Simulation summary

| Crystal | Space group | Functional | Result | measured |
|---|---|---|---|---|
| rhombohedral BaAu$_{2}$Sn | No. 166 | r2SCAN | states at the Fermi level per eV per atom of its element (Ba 5d) 0.37; states at the Fermi level per eV per atom of its element (Au 5d) 0.067; states at the Fermi level per eV per atom of its element (Sn 5s) 0.088; states at the Fermi level per eV per atom of its element (Sn 5p) 0.48 | - |
| MgAgSb | F-43m | r2SCAN + spin-orbit coupling | valence split off energy 0.49 eV; valence spin splitting 0.00 meV; conduction spin splitting 0.00 meV | - |
| C2H8CdCl3N | P21/c | r2SCAN+rVV10 | electrons per atom (filled shells, N 2p) 3.5; band centre from the valence band top (filled shells, N 2p) -6.87 eV; electrons per atom (filled shells, H 1s) 0.6; band centre from the valence band top (filled shells, H 1s) -5.01 eV; electrons per atom (filled shells, Cd 4d) 10; band centre from the valence band top (filled shells, Cd 4d) -6.38 eV | - |
| tetragonal Li$_{2}$NpCl$_{6}$ | No. 136 | r2SCAN | formation energy -2.1 eV/atom | - |
| monoclinic SrYBS$_{4}$ | No. 11 | r2SCAN | hole mass (along b) 0.33 m_e; hole mass (at 29° from the normal to the ab plane) 2.0 m_e; hole mass (at 29° from a) 3.5 m_e | - |
| triclinic C$_{16}$H$_{12}$Br$_{2}$CuN$_{8}$ | No. 2 | r2SCAN+rVV10 shifted to the HSE06 gap | refractive index at long wavelengths 1.83; electronic permittivity 3.35; refractive index at 589 nm 1.89; birefringence at long wavelengths 0.280; birefringence at 589 nm 0.322; Abbe number 18 | - |
| tetragonal LaCeMo$_{2}$O$_{8}$ | No. 82 | r2SCAN+U | site moments (Ce) 0.96 μB | - |
| tetragonal YRu$_{2}$Zn$_{2}$C | No. 123 | r2SCAN | interband ε2 (3 eV) 11; interband ε2 (5 eV) 7.5 | - |
| monoclinic Ba$_{4}$SiBr$_{4}$ | No. 12 | r2SCAN+rVV10 | theoretical band gap 0.7 eV | - |
| tetragonal La$_{3}$Mn$_{2}$N$_{6}$ | No. 139 | r2SCAN + spin-orbit coupling | magnetic anisotropy constant 0.48 MJ/m³; magnetic anisotropy energy 0.22 meV per magnetic atom | - |
| Sr2Pt2Ga | Immm | r2SCAN | elastic constant (C44) 23.8 GPa; elastic constant (C55) 25.4 GPa; elastic constant (C66) 43.5 GPa | - |
| LaMgPd2Ga | I-4m2 | r2SCAN | width of hyperbolic range 0.00 eV; mean interband ε2 from 800 to 2500 nm 45 | - |
| Pd2O3 | C2/m | r2SCAN | elastic constant (C46) 10.2 GPa | - |
| SnHPO3 | Cc | r2SCAN+rVV10 shifted to the HSE06 gap | refractive index at long wavelengths 1.87; electronic permittivity 3.51; refractive index at 589 nm 1.92; birefringence at long wavelengths 0.050; birefringence at 589 nm 0.062; Abbe number 25 | - |
| tetragonal CaFe$_{4}$Al$_{8}$ | No. 139 | r2SCAN + spin-orbit coupling | spin magnetisation 0.48 T | - |
| monoclinic ScPtP | No. 11 | r2SCAN | states at the Fermi level per eV per atom of its element (Sc 3d) 0.30; states at the Fermi level per eV per atom of its element (Pt 5d) 0.11; states at the Fermi level per eV per atom of its element (P 3p) 0.082 | - |
| tetragonal BiMnIrO$_{6}$ | No. 102 | r2SCAN+U | largest spin moment within a sphere 3.62 μB; best other order less best altermagnet -4.8 meV per magnetic atom | - |
| C₁₆H₁₀AuN₆NaS₆ | P2₁/c, No. 14 | r2SCAN + spin-orbit coupling | valence spin splitting 0.00 meV; valence spin splitting coefficient α 0.00 eV Å; conduction spin splitting 0.00 meV; conduction spin splitting coefficient α 0.00 eV Å | - |
| triclinic Ta$_{3}$WMo | No. 2 | r2SCAN | elastic constant (C11) 340 GPa; elastic constant (C12) 179 GPa; elastic constant (C13) 182 GPa; elastic constant (C22) 345 GPa; elastic constant (C23) 185 GPa; elastic constant (C33) 340 GPa | - |
| tetragonal AgBeCl$_{4}$ | No. 82 | r2SCAN+rVV10 | magnetic moment 0.0 μB/atom | - |
| trigonal CsAgSiF$_{6}$ | No. 149 | r2SCAN | electron effective mass 0.70 m_e | - |
| Fe2Ni | P-3m1 | r2SCAN | log moment slope with log volume 0.55; hydrostatic bulk modulus 177 GPa | Fe2Ni (alloy, Fm-3m): bulk modulus 101.6 GPa (298 K, adiabatic) |
| triclinic LiAu$_{2}$Br$_{5}$ | No. 1 | HSE06 | theoretical band gap 1.2 eV | - |
| Y2Ni5Cu5 | Pmmm | r2SCAN | plasma frequency 3.97 eV; rms Fermi velocity 4.79 ×10⁵ m/s; resistivity times mean free path 15.8 ×10⁻¹⁶ Ω m²; lowest plasma frequency 3.83 eV; highest plasma frequency 4.08 eV; resistivity times mean free path along best axis 15.3 ×10⁻¹⁶ Ω m² | - |